| Compound | Symmetry | System | Theory | Remark | Index of refraction | Birefringence | expt. |
|---|---|---|---|---|---|---|---|
| lithium iodate (LiIO3) | No. 173 | - | RPBE | of the electrons alone, at long wavelengths | 1.75 | 0.150 | refractive index = 1.86 (single crystal), size of the birefringence = 0.15 (α, single crystal, approximate, no - ne) |
| rock-salt sodium iodide | - | on the r2SCAN+rVV10 structure | r2SCAN+rVV10 with independent particles and G0W0's gap, at long wavelengths | - | 1.75 | 0.000 | refractive index = 1.85 (emission peak 415 nm) |
| wurtzite gallium nitride | - | - | r²SCAN | of the electrons alone, at long wavelengths | 2.32 | 0.0363 | refractive index = 2.33 (wurtzite, visible range) |
| BaSi2O5 | Pnma | - | r2SCANh | of the electrons alone, at long wavelengths | 1.60 | 0.0260 | refractive index = 1.617 (sanbornite (β, orthorhombic), at 589 nm, single value for biaxial crystal) |
| yttrium iron garnet (YIG) | - | - | BLYP | of the electrons alone, at long wavelengths | 3.09 | 0.000 | refractive index = 2.19 (garnet, single crystal, at 1550 nm) |
| rock-salt calcium oxide | No. 225 | - | GGA-PBEsol | of the electrons alone, at long wavelengths | 1.96 | 0.000 | refractive index = 1.84 (lime, average index) |
| wulfenite (PbMoO4) | I41/a | - | revPBE | of the electrons alone, at long wavelengths | 2.20 | 0.0882 | refractive index = 2.39 (at 633 nm), size of the birefringence = 0.121 (wulfenite, at 589 nm) |
| rock-salt calcium sulfide | No. 225 | - | LDA | of the electrons alone, at long wavelengths | 2.32 | 0.000 | - |
| 3C-SiC | F-43m | - | LDA | of the electrons alone, at long wavelengths | 2.63 | 0.000 | refractive index = 2.6916 (3C, at 498 nm); SiC (phase not stated): size of the birefringence = 0.043 (single crystal, at 589 nm) |
| rock-salt rubidium bromide | - | - | RPBE | of the electrons alone, at long wavelengths | 1.52 | 0.000 | refractive index = 1.5528 (fcc, at 589 nm) |
| 2H-tin disulfide | - | - | revPBE+D3 | of the electrons alone, at long wavelengths | 2.94 | 0.220 | refractive index = 2.16 (along c), size of the birefringence = 0.69 (CdI2 type, single crystal, at 690 nm) |
| double perovskite barium yttrium tantalate | No. 225 | - | HSE06+D3 | of the electrons alone, at long wavelengths | 2.02 | 0.000 | - |
| scheelite-type strontium molybdate | - | - | BLYP | of the electrons alone, at long wavelengths | 1.86 | 0.00305 | refractive index = 1.91 (at 589 nm) |
| beryllonite (sodium beryllium phosphate) | - | - | B3LYP | of the electrons alone, at long wavelengths | 1.54 | 0.00930 | refractive index = 1.56 (beryllonite, mean of principal indices), size of the birefringence = 0.009 (beryllonite, single crystal, at 589 nm) |
| scheelite-type barium tungstate | - | - | r2SCANh | of the electrons alone, at long wavelengths | 1.78 | 0.00121 | refractive index = 1.84 |
| rock-salt lithium bromide | No. 225 | - | GGA-PBE | of the electrons alone, at long wavelengths | 1.85 | 0.000 | refractive index = 1.784 (cubic, at 589 nm) |
| β-CdP2 | P43212 | - | r²SCAN | of the electrons alone, at long wavelengths | 2.98 | 0.0968 | refractive index = 3.422 (single crystal, at 632.8 nm, in the basal plane, 293 K) |
| lead fluoride (PbF2) | No. 225 | on the r2SCAN structure | GGA-PBEsol | on the structure from r²SCAN, of the electrons alone, at long wavelengths | 1.84 | 0.000 | refractive index = 1.754 (cubic, at 750 nm) |
| rutile MnF2 | P42/mnm | on the r2SCAN+U structure | r2SCAN+U with independent particles and HSE06's gap, at 589 nm | - | 1.51 | 0.0221 | refractive index = 1.4 (single crystal, at 6000 nm), size of the birefringence = 0.029 (at 632 nm) |
| BaGa2Ge2O8 | No. 14 | - | GGA-PBEsol | of the electrons alone, at long wavelengths | 1.76 | 0.0269 | - |
| zinc-blende aluminum phosphide | No. 216 | - | GGA-PBE | of the electrons alone, at long wavelengths | 2.85 | 0.000 | refractive index = 3 (zincblende, 298 K) |
| Y3Ga5O12 garnet | - | - | BLYP | of the electrons alone, at long wavelengths | 2.03 | 0.000 | refractive index = 1.919 (at 589 nm) |
| perovskite neodymium scandate | - | on the r2SCAN+rVV10 structure | r²SCAN | of the electrons alone, at long wavelengths | 2.13 | 0.0545 | NdScO3 (Pnma): refractive index = 2.15 (film, ellipsometry at 400 nm) |
| Sr5Nb4O15 | No. 165 | - | HSEsol | of the electrons alone, at long wavelengths | 2.07 | 0.124 | - |
| ilmenite nickel titanate | - | - | PBE0 | of the electrons alone, at long wavelengths | 2.25 | 0.148 | - |
| NaCl-type lithium iodide | - | - | RPBE | of the electrons alone, at long wavelengths | 1.98 | 0.000 | refractive index = 1.95 (Eu-activated) |
| cobalt titanate (CoTiO3) | No. 148 | on the r2SCAN+U structure | r2SCAN+U with independent particles and G0W0's gap, at long wavelengths | - | 2.44 | 0.156 | - |
| GdFeO3-type barium zirconium sulfide | - | - | r2SCAN0 | of the electrons alone, at long wavelengths | 2.63 | 0.0144 | - |
| yttrium orthoaluminate (YAlO3) | No. 62 | - | HSE06 | of the electrons alone, at long wavelengths | 1.92 | 0.0257 | refractive index = 1.95 (single crystal, at 370 nm, Ce-activated), size of the birefringence = 0.017 (single crystal, at 589 nm) |
| double perovskite Ca2AlNbO6 | - | - | HSE06+D3 | of the electrons alone, at long wavelengths | 2.00 | 0.0134 | - |
| columbite-(Mn) (manganese niobate) | - | - | PBE+D3 | D3 may have made this false; of the electrons alone, at long wavelengths | 2.68 | 0.162 | - |
| cubic magnesium stannide | - | on the r2SCAN structure | r2SCAN with spin-orbit coupling | by independent particles and with the shift to HSE06's gap, at long wavelengths | 3.93 | 0.000 | refractive index = 4.2 (at 550 nm, approximate value) |